Q: What does PBE+D3(BJ) give for orthorhombic Hg₂SiO₄ [Fddd]?
A: The cell parameter a is 6.593 angstrom, the unit cell dimension b is 11.07 angstrom, the lattice parameter c is 11.24 angstrom, the density is 7.989 g/cm3, the mean distance to the closest neighbouring atom is 1.764 angstrom and the mean interlayer spacing ⟨d⟩ is 2.767 angstrom.

Q: What does GGA-PBE give for a sulfur atom occupying a phosphorus lattice site (next to 3 Ga and 1 In) in CuPt-ordered In₀.₅Ga₀.₅P [R3m] (1 in 14)?
A: The cell parameter a is 4.076 angstrom, the lattice parameter c is 19.93 angstrom, the ⟨dNN⟩ (dopant site, 4-fold coordination) is 2.587 angstrom and the volumetric strain based on volume per atom is 1.188 %.

Task: estimate the GGA-PBE result for a bismuth atom occupying a niobium lattice site (next to 6 N) in trigonal Ta₂Nb₂CN₃ [P3m1] (12.5% Bi).
Answer: cell parameter a 3.006 angstrom, lattice parameter c 11.64 angstrom, ⟨dNN⟩ (dopant site, 6-fold coordination) 2.448 angstrom and volumetric strain based on volume per atom 2.745 %

Task: estimate the r²SCAN result for a gallium atom occupying a zinc lattice site (site 1 of 2) in trigonal ordered Zn₀.₅Cd₀.₅Se [P3m1] (1 in 8).
Answer: cell parameter a 4.183 angstrom, lattice parameter c 13.78 angstrom, ⟨dNN⟩ (dopant site, 4-fold coordination) 2.576 angstrom and volumetric strain based on volume per atom 1.259 %

Task: estimate the r²SCAN result for Ge substituting for Al (next to 6 Al and 4 Pt) in Pt2CuAl6 [P-3m1] (16.7% Ge).
Answer: cell parameter a 4.124 angstrom, lattice parameter c 10.22 angstrom, ⟨dNN⟩ (dopant site, 10-fold coordination) 2.789 angstrom and volumetric strain based on volume per atom 0.196 %

Q: What does r²SCAN give for tetragonal zinc aluminum sulfide (ZnAl₂S₄) [I4̄]?
A: The cell parameter a is 5.305 angstrom and the lattice parameter c is 10.35 angstrom.

Task: estimate the GGA-PBE result for tetragonal gallium(III) antimonide (GaSb) [I4̄m2].
Answer: cell parameter a 4.400 angstrom, lattice parameter c 6.204 angstrom, density 5.295 g/cm3, mean distance to the closest neighbouring atom 2.692 angstrom and average distance between Ga and its 4 nearest neighbours 2.692 angstrom
As measured, GaSb (zincblende, F-43m) has a density of 5.6 g/cm³ (300 K).

Q: What does GGA-PBEsol give for C substituting for N (site 3 of 4) in GeSi2N4 [P21/m] (1 in 16)?
A: The cell parameter a is 7.769 angstrom, the unit cell dimension b is 2.985 angstrom, the lattice parameter c is 7.771 angstrom, the ⟨dNN⟩ (dopant site, 3-fold coordination) is 1.839 angstrom and the volumetric strain based on volume per atom is 1.236 %.

Q: What does GGA-PBEsol give for a silicon atom occupying a germanium lattice site in ilmenite-type zinc metagermanate [R3̄] (1 in 8)?
A: The cell parameter a is 4.963 angstrom, the lattice parameter c is 13.83 angstrom, the ⟨dNN⟩ (dopant site, 6-fold coordination) is 1.817 angstrom and the volumetric strain based on volume per atom is -1.057 %.

Q: What does PBE+D3(BJ) give for monoclinic MgSn₅O₆ [Pm]?
A: The cell parameter a is 6.060 angstrom, the unit cell dimension b is 3.875 angstrom, the lattice parameter c is 8.983 angstrom, the density is 5.659 g/cm3, the mean distance to the closest neighbouring atom is 2.146 angstrom and the lattice parameter β (conventional cell) is 96.83 degrees.

Q: What does GGA-PBEsol give for a praseodymium atom occupying a manganese lattice site in rhombohedral MnZnO₃ [R32] (1 in 8)?
A: The cell parameter a is 5.073 angstrom, the lattice parameter c is 13.34 angstrom, the ⟨dNN⟩ (dopant site, 6-fold coordination) is 2.207 angstrom and the volumetric strain based on volume per atom is 3.778 %.

Q: What does GGA-PBE give for an indium atom occupying a lead lattice site in hexagonal SiPb [P6₃mc] (1 in 18)?
A: The cell parameter a is 4.411 angstrom, the lattice parameter c is 7.282 angstrom, the ⟨dNN⟩ (dopant site, 4-fold coordination) is 2.634 angstrom and the volumetric strain based on volume per atom is -0.696 %.

Task: estimate the GGA-PBE result for orthorhombic nickel monogermanide.
Answer: cell parameter a 5.400 angstrom, unit cell dimension b 3.481 angstrom, lattice parameter c 5.846 angstrom, density 7.938 g/cm3, mean distance to the closest neighbouring atom 2.355 angstrom and smallest interatomic separation 2.355 angstrom
Experimentally, it has a = 5.381, b = 3.428, c = 5.811 Å (on the paper's own axes).

Task: estimate the GGA-PBE result for an isolated sheet of ordered HfS₀.₇₅Se₁.₂₅.
Answer: cell parameter a 3.721 angstrom, unit cell dimension b 12.87 angstrom, mean distance to the closest neighbouring atom 2.599 angstrom, height difference Δz between the highest and lowest atoms 3.310 angstrom and average distance between Se and its 3 nearest neighbours 2.685 angstrom

Q: What does r²SCAN+D3(BJ) give for a germanium atom occupying an aluminum lattice site (site 3 of 4) in trigonal ordered AlSe₀.₇₅S₀.₂₅ [P3m1] (1 in 16)?
A: The cell parameter a is 3.688 angstrom, the lattice parameter c is 16.22 angstrom, the ⟨dNN⟩ (dopant site, 4-fold coordination) is 2.488 angstrom and the volumetric strain based on volume per atom is -1.182 %.

Q: What does GGA-PBE give for a cadmium atom occupying a copper lattice site in chalcopyrite copper gallium ditelluride [I4̄2d] (under +1.6% of biaxial strain in the (001) plane, 1 in 8)?
A: The cell parameter a is 6.193 angstrom, the lattice parameter c is 12.21 angstrom, the ⟨dNN⟩ (dopant site, 4-fold coordination) is 2.836 angstrom and the volumetric strain based on volume per atom is 2.162 %.

Task: estimate the GGA-PBE result for orthorhombic titanium(IV) oxide (TiO₂) [Pnma].
Answer: cell parameter a 5.979 angstrom, unit cell dimension b 3.771 angstrom, lattice parameter c 9.053 angstrom, density 2.599 g/cm3, mean distance to the closest neighbouring atom 1.841 angstrom and smallest interatomic separation 1.785 angstrom
In experiments on TiO2 (rutile, P42/mnm), the density is 4.17 g/cm³.

Task: estimate the GGA-PBEsol result for rhombohedral KScO₂ [R3̄m].
Answer: cell parameter a 3.197 angstrom and lattice parameter c 18.16 angstrom
As measured, it has a = 3.22, c = 18.3 Å (α-NaFeO2 type, powder).

Q: What does PBE+D3(BJ) give for monoclinic WMo₂S₃Se₃ [Cm]?
A: The cell parameter a is 12.57 angstrom, the unit cell dimension b is 3.218 angstrom, the lattice parameter c is 9.713 angstrom, the density is 7.035 g/cm3, the mean distance to the closest neighbouring atom is 2.442 angstrom and the lattice parameter β (conventional cell) is 121.6 degrees.

Q: What does PBE+D3(BJ) give for a chlorine atom occupying a selenium lattice site (site 1 of 4) in trigonal WSSe [P3m1] (1 in 12)?
A: The cell parameter a is 3.204 angstrom, the lattice parameter c is 24.94 angstrom, the ⟨dNN⟩ (dopant site, 3-fold coordination) is 2.511 angstrom and the volumetric strain based on volume per atom is -0.615 %.

Q: What does GGA-PBEsol give for a lithium atom occupying a magnesium lattice site in trigonal ordered Mg₀.₂₅Cd₀.₅Zn₀.₂₅O [P3m1] (1 in 4)?
A: The cell parameter a is 3.381 angstrom, the lattice parameter c is 11.23 angstrom, the ⟨dNN⟩ (dopant site, 4-fold coordination) is 2.053 angstrom and the volumetric strain based on volume per atom is -0.585 %.

Task: estimate the GGA-PBEsol result for cubic TaW₃ [Fm3̄m].
Answer: cell parameter a 6.360 angstrom, density 18.92 g/cm3, mean distance to the closest neighbouring atom 2.754 angstrom and smallest interatomic separation 2.754 angstrom

Task: estimate the GGA-PBE result for LaYAl2O6 [R32].
Answer: cell parameter a 5.364 angstrom and lattice parameter c 13.01 angstrom

Task: estimate the GGA-PBEsol result for monoclinic Ba₂BiTaO₆ [C2/m].
Answer: cell parameter a 10.40 angstrom, unit cell dimension b 6.009 angstrom, lattice parameter c 6.088 angstrom, density 8.128 g/cm3, mean distance to the closest neighbouring atom 2.160 angstrom and lattice parameter β (conventional cell) 125.2 degrees